Calculated properties

* SrRhO₆Cl in P312: r2SCAN (remark: doubtful) m_e* 2.46 m0
* C10H6Te2 in P-1: rVV10 m_e* 1.60 m0
* lead zirconate in R-3c, [1-100]–[0001] shear strain: +4.5%: LDA m_e* 0.33 m0
* LuF3 in Pmmn: mTASK m_e* 2.93 m0
* orthorhombic KCNS, ε = +3% along [100], all other strain components zero: LDA m_e* 0.81 m0
* Sr₂CN₂H₂ in P-3m1: mTASK m_e* 0.81 m0
* Be₂Ge₂P₃As in C2: LDA m_e* 0.32 m0
* scandium oxyiodide in C2/m, (100)-plane biaxial strain: -3%, cell clamped out of plane: LDA m_e* 1.49 m0
* HfTi3O8 in Immm: r2SCAN (remark: doubtful) m_e* 1.09 m0
* C₁₄H₁₂O₈S₄ in P-1, +1.2% strain applied along the [100] axis: LDA m_e* 3.20 m0
* CoAsO4 in P2/m: mBEEF m_e* 1.10 m0
* CaFe2O4-type calcium gallate: PBEsol m_e* 0.29 m0
* LiNCO in R3m: PBEsol m_e* 0.69 m0
* Cd₃Sn₂SSe₄ in R3m: PBEsol (remark: doubtful: the gap is so narrow that the bands may be inverted) m_e* 0.50 m0
* Ba2BiTaO6 in R-3: GLLB-SC (remark: doubtful: the cell's symmetry or starting geometry may have kept it from a lower structure) m_e* 0.60 m0
* BTe in Fmm2: r2SCAN+rVV10 (remark: doubtful) m_e* 0.36 m0
* Ba₄SbBr₅ in C2/m: HSE06 m_e* 0.73 m0
* bismuthinite (bismuth sulfide) in Pnma, +1.5% (100) biaxial strain: LDA m_e* 0.40 m0 [expt.: Bi2S3 (Pnma): electron mass = 0.76 m_e (polycrystal, 3.4e+19 carriers per cm³, 295 K)]
* Y₆ScGaN₈ in P2/m, +1.5% (001) biaxial strain: PBEsol (remark: doubtful: the gap is so narrow that the bands may be inverted) m_e* 0.19 m0
* osmium tetroxide in I-42m: rSCAN m_e* 2.02 m0
* Ge₂H₆O₂S in Cmcm, -0.75% strain applied along the [010] axis: MS0 m_e* 0.80 m0
* C2I4O2Pt2 in C2/c, -0.75% biaxial strain in the (001) plane: HSE06+D3(BJ) (remark: doubtful) m_e* 1.65 m0
* strontium hexafluorotitanate in R-3m: r2SCAN m_e* 4.98 m0
* NaCaLuH₆ in P-6, +1.6% (11-20) biaxial strain: PBEsol m_e* 1.06 m0
* K₃SF in Pm-3m: WC m_e* 0.33 m0
* Na2Cd2AsP in P-4m2: HSE06 m_e* 0.04 m0
* Na2SeS in P63mc, -1.6% biaxial strain in the (10-10) plane: LMBJ m_e* 0.60 m0
* K2CdSnI6 in R3, +2% biaxial strain in the (0001) plane: GLLB-SC m_e* 0.37 m0
* Mg₂CdHgTe₄ in I-4, +1.5% (001) biaxial strain: TASK m_e* 0.25 m0
* C₁₀H₈Br₂F₂N₂Pt in P-1, at 0.5 GPa: rVV10 m_e* 1.54 m0
* Ba4MgO5 in I4/m: PBEsol (remark: doubtful) m_e* 0.70 m0
* C₄O₂Se₄ in P2₁/c, -0.75% (010) biaxial strain: HSE06+D3 m_e* 2.45 m0